crystal  symmetry  case  functional  remark  result  experiment
ZrMo2O8  C2/c  -1.6% uniaxial strain along [010]  DFT (r2SCAN)  -  maximum distance from Mo to its first-shell neighbors 2.059 Å; mean transverse normal strain 0.430 %  -
Ru3RhSn8  P422, No. 89  -  HSEsol+SOC  -  calculated energy gap 0.00 eV  -
HgZn2Se3  C2, No. 5  -  Stillinger-Weber (force field)  -  Voigt–Reuss–Hill shear modulus 21.15 GPa; Young's modulus (Voigt–Reuss–Hill average) 59.56 GPa; Poisson's ratio (Hill) 0.408; v_L (polycrystal) 4.430 km/s; shear sound speed (polycrystalline) 1.746 km/s; elastic-constant Debye temperature T_D 208.1 K  -
TaRh2Zn  I4/mmm, No. 139  -  PET-OMAD-S (machine-learned potential)  -  elastic stiffness constant C44 116.5 GPa; Poisson's ratio (Hill) 0.326; v_L (polycrystal) 5.128 km/s; shear sound speed (polycrystalline) 2.605 km/s; elastic-constant Debye temperature T_D 358.1 K  -
orthorhombic Ag3Sn  -  -2% biaxial strain in the (001) plane  DFT (r2SCAN)  -  maximum distance from Ag to its first-shell neighbors 3.114 Å; perpendicular strain ε_⊥ along the (001) normal 2.699 %  -
WRuN  P2/m  -  r2SCAN+SOC  -  volume per atom 11.5 Å³/atom  -
RbTaF6  Fm-3m, No. 225  -  SG4  -  static dielectric constant ε_0 3.6  -
Y3GaO6  Cmc2_1, No. 36  at 8 GPa  hybrid DFT (HSE06)  -  calculated energy gap 5.67 eV  Y3GaO6 (Cmc21) at ambient pressure: band gap 5.49 eV (powder, UV-visible absorption)
ordered Zn0.5Hg0.5Se  P3m1, No. 156  -  SevenNet-l3i5 (machine-learned potential)  -  formation energy from the elements -0.43 eV atom⁻¹  -
Ti2SnO6  P-31m, No. 162  -  MACE-MPA-0 (machine-learned potential)  -  Voigt–Reuss–Hill shear modulus 99.74 GPa; Young's modulus (Voigt–Reuss–Hill average) 255.8 GPa; elastic stiffness constant C11 358.0 GPa; elastic stiffness constant C12 149.4 GPa; elastic stiffness constant C13 131.8 GPa; elastic stiffness constant C33 252.3 GPa  -
TiSnSe2Te2  C2/m, No. 12  -  DFT-PBEsol  -  density 5.999 g/cm3; mean distance to the closest neighbouring atom 2.666 Å; unit cell dimension a 13.76 Å; lattice parameter b 3.660 Å; c-axis length 7.050 Å; conventional unit cell angle β 115.3 °  -
Mo3CuAl2  Amm2, No. 38  -  DFT-PBEsol  -  volume per atom 14.4 Å³/atom  -
BaCuSnGe2  I4mm, No. 107  -  DFT (r2SCAN)  -  formation energy from the elements -0.37 eV atom⁻¹  -
ordered GaI1.5Br0.5  C2, No. 5  -  r2SCAN+D3(BJ)  doubtful: it relaxed to a cell whose proportions differ from the given one's by over 8%  volume per atom 39.9 Å³/atom  -
ordered Mg0.25Zn0.75S0.5Te0.5  Pm, No. 6  -  HISS+SOC  -  calculated energy gap 1.96 eV  -
Sc2SnGeO7  Cm  -  DFT-PBEsol  without LO-TO splitting  highest phonon wavenumber at q = 0 (without LO–TO splitting) 933 cm-1  -